Simulation summary

Task: estimate the r2SCAN result for ZrCuSiP (P4/nmm).
Answer: energy of formation -0.79 eV per atom

Q: What does PBE0 give for ordered Rb₀.₅K₀.₅O (Aem2) (SL with (m, n) = (1, 1))?
A: The median energy of the optical transitions is 13.13 eV.

Q: What does PBEsol give for La₂Lu₂Ge₂O (I4/mmm)?
A: The energy of formation is -1.47 eV per atom.

As measured, ZrSiO4 (zircon, I41/amd) has a formation enthalpy of -2033.4 kJ/mol, or -3.5125 eV/atom.
Q: What does MACE-MPA-0+D3(BJ) (machine-learned potential) give for scheelite-type ZrSiO₄?
A: The energy of formation is -3.29 eV per atom.

Experiment gives Ta2S (Pbcm) a volume of 17.35 Å³/atom (diffraction).
Q: What does r²SCAN+D3(BJ) give for Ta₂S (P4/nmm)?
A: The volume is 16.7 Å³ per atom.

Task: estimate the SCAN result for cubic CaSiO₃ perovskite.
Answer: hole mass (harmonic mean over directions) 0.881 m_e

Q: What does BEEF-vdW give for LaYMnRh₂ (Pmmn) (SL with (m, n) = (2, 2)) (remark: doubtful: it includes the strain energy of another functional's geometry)?
A: The energy of formation is -0.58 eV per atom.

Task: estimate the MACE-MPA-0 (machine-learned potential) result for CaPd₂SnSi (I4mm).
Answer: shear modulus (Hill average) 22.85 GPa, Young's modulus (Hill average) 62.54 GPa, elastic constant C11 113.2 GPa, elastic constant C12 42.24 GPa, elastic constant C13 74.13 GPa and elastic constant C33 119.4 GPa

Q: What does EV93 give for Sr₂MgZnN (P4/mmm)?
A: The calculated band gap is 0.00 eV.

Task: estimate the PBEsol0 result for SrAgBiSe3 (P21/m).
Answer: calculated band gap 2.16 eV

Task: estimate the r2SCAN result for Ba6S5 (C2/m).
Answer: volume 36.2 Å³ per atom

Task: estimate the MACE-MPA-0 (machine-learned potential) result for CuAgAl2O4 (R-3m) (1 + 1 superlattice).
Answer: volume 10.9 Å³ per atom

Task: estimate the SevenNet-0+D3(BJ) (machine-learned potential) result for CuBSeS (P-4) (2 + 2 superlattice).
Answer: shear modulus (Hill average) 31.19 GPa, Young's modulus (Hill average) 85.19 GPa, Poisson's ratio (Hill average) 0.366, longitudinal speed of sound in a polycrystal 5.376 km/s, transverse speed of sound in a polycrystal 2.475 km/s and elastic Debye temperature 335.8 K

Task: estimate the HSE06 result for YPd₂SiP (I4mm).
Answer: density of states within about 0.4 eV of the Fermi level 0.279 states/eV per atom

Q: What does rSCAN give for Ti₆AgAu (F4₁32) (SL with (m, n) = (2, 2))?
A: The density of states within about 0.4 eV of the Fermi level is 1.085 states/eV per atom.

Task: estimate the HSE06 result for AgAlGaS₃Br (Pm) (SL with (m, n) = (2, 2)).
Answer: mean distance from Ga to its 4 nearest neighbours 2.299 Å and mean distance from Al to its 4 nearest neighbours 2.273 Å